Computed values

nantokite (CuCl); rev-vdW-DF2 (remark: without LO-TO splitting); maximum zone-center phonon frequency (no LO-TO splitting) 148 cm-1; vs measured: highest zone-centre phonon 173 cm⁻¹ (single crystal, 80 K, Raman)